Crystal & Space group & System & expt. & Functional & Volume per atom [Å³ per atom] \\
\hline
Ge$_{3}$SiO$_{8}$ & Immm, orthorhombic & - & - & PBEsol & 9.0 \\
W$_{2}$Re$_{2}$SSe$_{7}$ & Pm, monoclinic & +1.2% uniaxial strain along [100] & - & r2SCAN+D3(BJ) & 20.2 \\
FeB$_{3}$N$_{4}$ & P$\bar{6}$m2, hexagonal & at 1.5 GPa & - & PBE+D3(BJ) & 9.7 \\
GaBP2 & P-4m2 & at 5 GPa & - & PBE & 15.5 \\
wurtzite GaAs & P6$_{3}$mc, hexagonal & - & GaAs (F-43m): volume 22.59 Å³/atom (diffraction) & PBEsol & 22.7 \\
SnS & P6$_{3}$/mmc, hexagonal & - & SnS (Pnma): volume 24.54 Å³/atom (diffraction) & LDA & 23.0 \\
Cu$_{3}$Al & P4/mmm, tetragonal & - & - & PBEsol & 12.0 \\
Ba2SrTi3O9 & Cmmm & - & - & CHGNet 0.3.0 (machine-learned potential) & 12.8 \\
HgZn$_{2}$S$_{3}$ & P3m1, trigonal & -1% biaxial strain in the (0001) plane & - & PBEsol & 20.9 \\
AlB2-type HfB2 & P6/mmm & - & volume 9.90 Å³/atom (diffraction) & PW91 & 10.0 \\
CrCoZnSi & F-43m & at 6 GPa & - & PET-OMat-S (machine-learned potential) & 11.8 \\
K$_{2}$AuGaI$_{6}$ & P4/mmm, tetragonal & - & - & PBE & 39.4 \\
Zr$_{4}$WC$_{5}$ & R$\bar{3}$m, rhombohedral & - & - & MACE-MPA-0 (machine-learned potential) & 12.6 \\
Na2Zn2CSe & P4mm & +1.2% uniaxial strain along [001] & - & PET-OMat-S (machine-learned potential) & 18.6 \\
Ge$_{3}$Sn & P$\bar{4}$m2, tetragonal & - & - & PET-OMAD-S (machine-learned potential) & 25.6 \\
ScInAl$_{2}$O$_{6}$ & R3, rhombohedral & - & - & PBEsol & 10.3 \\